Calculated properties

| Crystal | Symmetry | System | experimental value | Functional | Remark | Result |
|---|---|---|---|---|---|---|
| cubic potassium niobate | - | uniaxial [111] strain of +2.4%, laterally clamped | - | DFT-PBEsol | - | avg. NN distance r_NN 2.171 Å; shortest Nb–neighbor distance in the first coordination shell 2.009 Å; first-shell Nb bond distance (max.) 2.009 Å |
| B1 yttrium nitride | - | - | band gap = 1.5 eV | WC | doubtful: the gap is so narrow that the bands may be crossed or inverted | theoretical energy gap 0.13 eV |
| W7Co | Im-3m | - | - | DFT-PBEsol | - | DOS near E_F (about ±0.2 eV) 0.706 states/eV per atom; DOS spin polarization near E_F -15.00 %; largest local spin magnetic moment μ_spin 1.217 Bohr magnetons |
| potassium hexachloromolybdate(IV) | Fm-3m | +1.5% (111) biaxial strain | - | PET-OMat-S (machine-learned potential) | - | ΔE vs. the undeformed cell 0.815 meV/atom; avg. in-plane stress (+ = tension) 0.302 GPa |
| Sc2InGaO6 | R3 | +2% biaxial strain in the (11-20) plane | - | r2SCAN+D3(BJ)-ATM | - | theoretical energy gap 4.27 eV |
| PbCaTi2O6 | P4/mmm | - | - | DFT-PBE | doubtful | electron effective mass m* 0.64 m₀ |
| NbW3S8 | P-6m2 | +1% uniaxial strain along [0001] | - | PBE+D3(BJ) | - | length of lattice vector a 3.187 Å; c-axis lattice parameter 24.33 Å; density ρ 6.990 g/cm³; avg. NN distance r_NN 2.422 Å; shortest W–neighbor distance in the first coordination shell 2.414 Å; first-shell W bond distance (max.) 2.415 Å |
| InTe | R3m | - | InTe (tetragonal TlSe-type, I4/mcm): band gap = 0.4 eV (77 K, scanning tunnelling spectroscopy) | PBE+D3(BJ) | - | theoretical energy gap 0.20 eV |
| AlB7P8 | Imm2 | - | - | PBE+D3(BJ) | - | length of lattice vector a 3.270 Å; lattice parameter b 27.38 Å; c-axis lattice parameter 5.763 Å; density ρ 2.256 g/cm³; avg. NN distance r_NN 1.881 Å; shortest Al–neighbor distance in the first coordination shell 2.064 Å |
| Ga3AlAs4 | P3m1 | ε_[0001] = +3.6%, uniaxial | - | GFN1-xTB (tight binding) | without LO-TO splitting | highest phonon wavenumber at q = 0 (without LO–TO splitting) 305 cm-1 |
| CaMgZr2P4 | P4/mmm | - | - | MACE-MPA-0 (machine-learned potential) | - | G_VRH 54.12 GPa; polycrystalline Young's modulus (Hill) 135.4 GPa; elastic stiffness coefficient c11 207.8 GPa; elastic stiffness coefficient c12 26.05 GPa; elastic stiffness coefficient c13 33.44 GPa; elastic stiffness coefficient c33 214.5 GPa |
| Mg3ZnO4 | Cmmm | - | - | DFT-PBE | - | density ρ 4.313 g/cm³; avg. NN distance r_NN 2.121 Å |